Simulation summary

Ca3Fe2Si3O12 (space group Ia-3d); rev-vdW-DF2 (remark: in its own antiferromagnetic order); net magnetic moment μ: 0.00 μ_B/atom
tetragonal scheelite BiVO4 (space group I41/a), on the r2SCAN structure; HISS; computed minimum vertical gap between the valence and conduction bands: 3.87 eV
cryolite-type K3YF6 (space group P21/c); RPBE (remark: the highest polar mode's); Γ-point TO mode frequency: 368 cm⁻¹
orthorhombic Sb2Se3 (space group Pnma), on the r2SCAN+D4 structure; DFT-r2SCAN; electronic part of the relative permittivity (εel): 14.5 [experimental value: electronic permittivity = 15.1 (Sb2S3 type, single crystal, along c, 90 K, infrared reflectivity)]
tetragonal KN3; DFT-PBEsol (remark: of the electrons alone, at long wavelengths); refractive index (RI): 1.61; optical anisotropy Δn: 0.238 [experimental value: size of the birefringence = 0.14 (at 589 nm, approximate value)]
zinc-blende AlP (space group F-43m); revTPSS; a-axis length: 5.484 Å [experimental value: a = 5.46 Å (300 K)]
chalcopyrite ZnGeAs2 (space group I-42d); r2SCAN+D4; formation energy per atom: -0.23 eV per atom [experimental value: formation enthalpy = -73.2 kJ/mol]
corundum-type Mg4Ta2O9; r2SCAN+rVV10; a-axis length: 5.143 Å; cell length c: 13.985 Å [experimental value: a = 5.17, c = 14.143 Å (Nb2Mn4O9 type)]
scheelite-type PbWO4 (space group I41/a); r2SCAN+rVV10, corrected for spin-orbit coupling; computed VBM–CBM gap: 3.31 eV [experimental value: band gap = 4.7 eV (thermoluminescence and photocurrent)]
RbInS2 (space group C2/c); DFT-HSE06; computed VBM–CBM gap: 3.22 eV
HfAg (space group P4/nmm); revTPSS; formation energy per atom: -0.14 eV per atom
filled skutterudite LaFe4Sb12; HSE06+D3; a-axis length: 9.032 Å [experimental value: a = 9.14 Å (powder, X-ray diffraction)]
thio-LISICON Li4GeS4; MS2; formation energy per atom: -1.18 eV per atom
beta-GaS (space group P63/mmc); revPBE (remark: it relaxed far from the starting structure; from a calculation that gave no moduli); C11: 75.5 GPa; C12: 16.8 GPa; C13: 0.1 GPa; C33: 0.4 GPa; C44: 0.1 GPa; C66: 29.4 GPa [experimental value: C11 = 157 GPa (β, single crystal, Brillouin scattering), C12 = 33.4 GPa (Brillouin scattering by Polian et al.), C13 = 15 GPa (295 K, ultrasound), C33 = 36 GPa, C44 = 9.96 GPa, C66 = 44.3 GPa (Brillouin scattering by Polian et al.)]
Th7Rh3 (space group P63mc); r2SCAN-L; a-axis length: 10.060 Å; cell length c: 6.323 Å [experimental value: a = 10.028, c = 6.293 Å (diffraction)]
1T-CrTe2; vdW-DF2; spin moment of chromium: 2.84 Bohr magnetons
3C-SiC (space group F-43m), on the r2SCAN structure; r2SCAN with independent particles and G0W0's gap, at 589 nm; refractive index (RI): 2.50; optical anisotropy Δn: 0.000 [experimental value: refractive index = 2.647 (β, at 589 nm); SiC (moissanite, P63mc): size of the birefringence = 0.043 (synthetic)]
Pb5S2I6 (space group C2/m); r2SCAN, corrected for spin-orbit coupling; formation energy per atom: -0.64 eV per atom
SrSn2Se4 (space group Fdd2); PBE0 (remark: it relaxed far from the starting structure); computed VBM–CBM gap: 2.70 eV
AlB2-type YSi2; DFT-r2SCAN; formation energy per atom: -0.55 eV per atom
AlB2-type YB2 (space group P6/mmm); DFT-r2SCAN; formation energy per atom: -0.63 eV per atom
goslarite (ZnSO4·7H2O); revPBE+D3; volume per atom: 8.9 Å3/atom
Ba2BiInS5 (space group Cmc21); revPBE+D3; formation energy per atom: -1.38 eV per atom
rock-salt TaC (space group Fm-3m); MACE-MPA-0 (a learned potential that was trained on PBE), at its own relaxed structure and not DFT's; formation energy per atom: -0.57 eV per atom [experimental value: formation enthalpy = -140 kJ/mol, or -0.74 eV/atom (NaCl-type)]
kamiokite (Fe2Mo3O8); DFT-r2SCAN; volume per atom: 11.0 Å3/atom [experimental value: volume = 11.16 Å³/atom (diffraction)]
NaI (space group Fm-3m); BLYP; static dielectric constant ε0: 10.8 [experimental value: static permittivity = 7.28 (NaCl structure, 288 K, at 1 MHz)]
orthorhombic LaGaO3 (space group Pnma), on the r2SCAN structure; CAM-B3LYP; computed minimum vertical gap between the valence and conduction bands: 8.62 eV [experimental value: band gap = 4.4 eV (orthorhombic perovskite)]
stibnite (Sb2S3); DFT-r2SCAN; energy required to separate the solid into free neutral atoms: 3.09 eV per atom [experimental value: cohesive energy = 3.12 eV per atom (heats of formation)]
cubic PrH2; r2SCANh; volume per atom: 14.3 Å3/atom [experimental value: volume = 13.99 Å³/atom (diffraction)]
1T-PdTe2; DFT-PBEsol; a-axis length: 4.040 Å; cell length c: 5.069 Å [experimental value: a = 4.037, c = 5.132 Å (merenskyite)]
In2Te3 (space group Imm2); optB88-vdW; formation energy per atom: -0.28 eV per atom [experimental value: In2Te3 (F-43m): formation enthalpy = -191.7 kJ/mol, or -0.3974 eV/atom]
KNbO3 (space group Pm-3m); SCAN; formation energy per atom: -2.80 eV per atom [experimental value: KNbO3 (orthorhombic perovskite, Amm2): formation enthalpy = -1336 kJ/mol (powder, 298 K, oxide melt solution calorimetry with thermochemical cycle)]